Computed values

## tetragonal Mo2Ni9Zn (space group P4/mmm, No. 123)
r2SCAN results
site moments (Mo): 0.42 μB

## monoclinic AgGaSeS(010) surface (space group Cc, No. 9), terminated by S over Ga
r2SCAN results
tensile surface stress averaged over directions: 0.6 N/m

## rhombohedral KPt2S3 (space group R-3m, No. 166)
r2SCAN with HSE06 band edges results
p type limit above valence band: 0.09 eV

## tetragonal Ba2TiGe2O8 (space group P4bm, No. 100)
r2SCAN results
volume: 16 Å³ per atom
observed: Ba2TiGe2O8 (Cmm2): volume 15.61 Å³/atom (diffraction)

## cubic KY3F10, F self-interstitial (F_i)
DD-RSH-CAM results
transition level above valence band (+1/0): 2.78 eV
transition level below conduction band (+1/0): 10.08 eV
transition level above valence band (0/-1): 4.02 eV
transition level below conduction band (0/-1): 8.85 eV

## orthorhombic Pr3Tl5(110) surface (space group Cmcm, No. 63), terminated by Tl over Pr
r2SCAN results
outer atoms move out from slab middle (Tl): -0.24 Å

## monoclinic Cs3Tb2DyS6 (space group C2/m, No. 12), substitutional Ba on the Cs site (BaCs), site 4g at 0 0.33 0
HSE06 results
remark: 4f levels left out
transition level above valence band (+1/0): 2.95 eV
transition level below conduction band (+1/0): 0.05 eV

## triclinic Sr(ClO4)2·4H2O (space group P-1, No. 2)
r2SCAN+rVV10 results
exfoliation energy: 23.0 meV/Å²
exfoliation energy: 25 meV/atom
exfoliation energy without relaxing the layer: 31.2 meV/Å²
layer ionisation energy: 8.10 eV
layer electron affinity: 1.61 eV

## cubic Mg3NiO4 (space group Pm-3m, No. 221)
r2SCAN+U results
formation energy: -2.6 eV per atom

## hexagonal La2O3, diffusion of interstitial H, charge state +1
HSE06 results
remark: this method missed its lab check
migration barrier (within the (0 0 1) plane): 0.51 eV

## tetragonal ThNi2Si2(103) surface (space group I4/mmm, No. 139), terminated by Ni over Si
r2SCAN results
tensile surface stress averaged over directions: -0.1 N/m

## tetragonal Hf2Cd(101) surface (space group I4/mmm, No. 139), terminated by half a plane of Cd over Hf
r2SCAN results
work function: 3.9 eV

## hexagonal KZnSb (space group P6_3/mmc, No. 194)
r2SCAN+rVV10 results
nearest neighbours (Zn–Sb): 2.60 Å
nearest neighbours (K–Sb): 3.67 Å

## SrLaGa3O7 (space group Cmm2), La on Sr's site
r2SCAN with HSE06 band edges results
unpaired electrons (charge +1): 0.00
unpaired electrons (charge 0): 1
unpaired electrons (charge -1): 0.00

## pyrochlore Sc2Si2O7 (space group Fd-3m, No. 227), Sc self-interstitial (Sc_i)
r2SCAN with HSE06 band edges results
remark: further charges may be stable
unpaired electrons (charge +3): 0.00
unpaired electrons (charge +2): 1
unpaired electrons (charge +1): 2
unpaired electrons (charge 0): 1

## triclinic MgMo3S4 (space group P-1, No. 2), missing S atom (VS), site 2i at 0.4 0.21 0.14
HSE06 results
transition level above valence band (0/-1): 1.39 eV
transition level below conduction band (0/-1): 0.50 eV

## orthorhombic Mn3(BO3)2 (space group Pnnm, No. 58)
r2SCAN+U results
volume: 10 Å³ per atom
observed: volume 10.35 Å³/atom (diffraction)

## Sc3Mg2In (space group P-3m1), dilute Al solute
r2SCAN results
remark: it replaces In; with a chemical potential of -1.24 eV for the replaced atom
heat of solution from its element: -0.95 eV

## tetragonal Ag3SbS4 (space group I-42m, No. 121), missing Ag atom (VAg), site 2a at 0 0 0, in the growth that favours it most
r2SCAN with HSE06 band edges results
formation energy with Fermi level at valence band top (charge 0): 1.19 eV
formation energy with Fermi level at valence band top (charge -1): 1.26 eV

## orthorhombic perovskite CaZrS3, substitutional N on the S site (NS), site 4c at 0.46 0.25 0.63, in the growth that favours it most
r2SCAN with HSE06 band edges results
formation energy with Fermi level in mid gap: 1.71 eV

## Cu2MgSnTe4 (space group I-4), Nd replacing Cu, 2c site (0, 0.5, 0.25)
r2SCAN+rVV10 with HSE06 band edges results
remark: further charges may be stable
unpaired electrons outside 4f shells (charge +2): 0.00
unpaired electrons outside 4f shells (charge +1): 1
unpaired electrons outside 4f shells (charge 0): 0.00

## Ag0.25Mg0.75Te (space group P6_3mc, No. 186), chemically disordered alloy
r2SCAN+rVV10 results
mean nearest neighbour distances (Mg–Te): 2.78 Å
mean nearest neighbour distances (Ag–Te): 2.75 Å

## tetragonal Mn11Pd21(001) surface (space group P4/mmm, No. 123), terminated by 4 Pd over 4 Pd and Mn6Pd2 and, on the other side, terminated by Mn5Pd3 over 4 Pd
r2SCAN results
mean surface energy: 1.70 J/m²
mean tensile surface stress averaged over directions: 1.7 N/m

## BaO3 (space group Aea2), (011) surface, ending in half a plane of Ba over half a plane of O and O
r2SCAN results
work function: 3.5 eV